Computed values

compound; symmetry; method; result; measured
Yb3Rh4Ge13; #223; r²SCAN; "ytterbium 5d occupation number per atom 2.1; occupied Yb 5d band centre relative to E_F -4.75 eV; ytterbium 4f occupation number per atom 13.7; occupied Yb 4f band centre relative to E_F -0.38 eV; rhodium 4d occupation number per atom 8.3; occupied Rh 4d band centre relative to E_F -3.39 eV"; -
Sc3RhGa2AlSn2; #38; r²SCAN; "interband imaginary permittivity ε″ at 0.5 eV 17; interband imaginary permittivity ε″ at 0.75 eV 14; interband imaginary permittivity ε″ at 1 eV 19; interband imaginary permittivity ε″ at 1.25 eV 19; interband imaginary permittivity ε″ at 1.5 eV 22; interband imaginary permittivity ε″ at 2 eV 20"; -
MgTe; #166; r2SCAN+rVV10 shifted to the HSE06 gap; "refractive index in the long-wavelength limit 2.19; ion-clamped dielectric constant 4.78; refractive index n (λ = 589 nm) 2.31; Δn (long-wavelength limit) 0.032; birefringence Δn at 589 nm 0.038; Abbe's number 13"; -
Cs2GeVF6; #225; r2SCAN+U; "electron effective mass for density of states calculations 1.9 m_e; conduction band effective density of states N_c at 300 K 6.8e+19 cm⁻³; E(next same-spin CB) − E(lowest CB) 0.27 eV; ΔE from CBM to opposite-spin CBM 0.23 eV; m_h* 29 m_e; effective hole mass for density of states calculations 27 m_e"; -
YAu4Sn2; #166; r²SCAN; volume per atom 22.1 Å^3/atom; -
Cr2CoRu; #47; r²SCAN; "ħω_p 4.74 eV; RMS Fermi velocity 2.95 ×10⁵ m/s; λ × ρ_0 7.34 ×10⁻¹⁶ Ω m²; ω_p,min 4.29 eV; maximum plasma frequency 5.07 eV; figure of merit ρλ along the optimal transport axis 6.68 ×10⁻¹⁶ Ω m²"; -
Cu2CoBr6; #72; r2SCAN+U+rVV10; calculated minimum vertical gap between the valence and conduction bands 0.60 eV; -
Cu2NiSe2; #72; r²SCAN; "main component V_zz of the EFG tensor at Cu -1.67 ×10²¹ V/m²; η_Q(Cu) 0.03; absolute value of the nuclear quadrupole coupling constant of copper 8.90 MHz; highest pure quadrupole resonance frequency of copper 4.45 MHz; main component V_zz of the EFG tensor at Ni 0.36 ×10²¹ V/m²; η_Q(Ni) 0.30"; -
La3Y2Sn3; P63/mcm; r²SCAN; density of states at the Fermi energy 0.53 per eV per atom; -
LaY2In; #119; r²SCAN; "lanthanum site moment 0.35 Bohr magnetons; indium site moment -0.05 Bohr magnetons"; -
C13H10BrN3O2; P-1; r2SCAN+rVV10; "average Bader volume of C 9.2 Å3; average Bader volume of H 6.2 Å3; average Bader volume of O 16.7 Å3; average Bader volume of N 13.3 Å3; average Bader volume of Br 35.9 Å3"; -
InTe; P63/mmc; r2SCAN+rVV10; "pressure derivative of the band gap -161 meV/GPa; calculated hydrostatic deformation potential of the gap (dE_g/dlnV) 3.45 eV; calculated dE_g^dir/d ln V -0.45 eV; B 21.5 GPa"; InTe (I4/mcm): bulk modulus 28.7 GPa (high-pressure diffraction)
Y4Pt3Zn; #44; r²SCAN; "R(450 nm) 44 %; R(550 nm) 46 %; R(633 nm) 61 %; R(650 nm) 63 %"; -
RbPaPo3; #194; r2SCAN+rVV10; "main component V_zz of the EFG tensor at Rb 1.91 ×10²¹ V/m²; η_Q(Rb) 0.00; absolute value of the nuclear quadrupole coupling constant of rubidium 6.17 MHz; highest pure quadrupole resonance frequency of rubidium 3.08 MHz; main component V_zz of the EFG tensor at Po -11.6 ×10²¹ V/m²; η_Q(Po) 0.10"; -
GdCrB4; Pbam; r²SCAN; "minimum B–B interatomic distance 1.72 Å; nearest-neighbour bond length d(Cr–B) 2.29 Å; nearest-neighbour bond length d(Gd–B) 2.64 Å"; -
Rh2In3; #164; r²SCAN; "absorption cross section per unit volume of a small sphere in water from 400 to 700 nm 24 μm²/μm³; absorption cross section per unit volume of a small sphere in water from 700 to 1350 nm 7.6 μm²/μm³"; -
RbTl3Cr2Cl9; #164; r2SCAN+U+rVV10; "m_h* (ab plane) 2.6 m_e; hole eff. mass (c direction) 5.4 m_e"; -
CsMg2Zn2P3; Pmmm; r²SCAN; "pressure derivative of the band gap 3.6 meV/GPa; calculated hydrostatic deformation potential of the gap (dE_g/dlnV) -0.13 eV; calculated dE_g^dir/d ln V -0.13 eV; B 35.8 GPa"; -
La5Bi; #65; r²SCAN; bismuth site moment 0.04 Bohr magnetons; -
LaFe2SiB; #107; r²SCAN; "main component V_zz of the EFG tensor at La -12.6 ×10²¹ V/m²; η_Q(La) 0.00; absolute value of the nuclear quadrupole coupling constant of lanthanum 62.9 MHz; highest pure quadrupole resonance frequency of lanthanum 13.5 MHz; main component V_zz of the EFG tensor at Fe -1.84 ×10²¹ V/m²; η_Q(Fe) 0.95"; -
BaZnSn; P-6m2; r²SCAN; "absorption cross section per unit volume of a small sphere in water from 400 to 700 nm 13 μm²/μm³; absorption cross section per unit volume of a small sphere in water from 700 to 1350 nm 4.1 μm²/μm³"; -
Ba2SrRhO6; #12; HSE; calculated E_gap 1.45 eV; -
Fe2NbSe3; #11; r2SCAN+rVV10; volume per atom 20.5 Å^3/atom; -
CaLa3Y2Te6; #12; r2SCAN+rVV10; "ħω_p 3.83 eV; RMS Fermi velocity 5.50 ×10⁵ m/s; λ × ρ_0 19.7 ×10⁻¹⁶ Ω m²; ω_p,min 3.44 eV; maximum plasma frequency 4.25 eV; figure of merit ρλ along the optimal transport axis 16.6 ×10⁻¹⁶ Ω m²"; -
Zn5MnO4(BO3)2; #26; HSE; calculated minimum vertical gap between the valence and conduction bands 0.19 eV; -
YGeSb; #63; r²SCAN; "antimony 5s occupation number per atom 1.6; occupied Sb 5s band centre relative to E_F -9.63 eV; antimony 5p occupation number per atom 3.4; occupied Sb 5p band centre relative to E_F -3.45 eV"; -
Sn6Se5S; #12; r2SCAN+rVV10; "solar-weighted absorptance of an optically thick sample 42 %; T_lum (film thickness 10 nm) 10 %; energy width ΔE of the hyperbolic window 0.00 eV; mean imaginary part of the interband dielectric function from 800 to 2500 nm 21"; -
Y2PtCu3Ga4; P-4m2; r²SCAN; "absorption cross section per unit volume of a small sphere in water from 400 to 700 nm 25 μm²/μm³; absorption cross section per unit volume of a small sphere in water from 700 to 1350 nm 4.5 μm²/μm³"; -
Ba2Pd3ZnGa4; #115; r²SCAN; "average Bader charge of Ba 1.25 e; average Bader charge of Pd -0.88 e; average Bader charge of Zn -0.15 e; average Bader charge of Ga 0.07 e"; -
La2IrPd3Ge4; #99; r²SCAN; "energy width ΔE of the hyperbolic window 0.00 eV; mean imaginary part of the interband dielectric function from 800 to 2500 nm 40"; -
BaScHO2; #154; r²SCAN; energy separation between the two highest valence bands 0.32 eV; -
Ba3NiSb2O9; #186; r2SCAN+U; "main component V_zz of the EFG tensor at Ni 0.59 ×10²¹ V/m²; η_Q(Ni) 0.02; absolute value of the nuclear quadrupole coupling constant of nickel 2.30 MHz; highest pure quadrupole resonance frequency of nickel 1.15 MHz"; -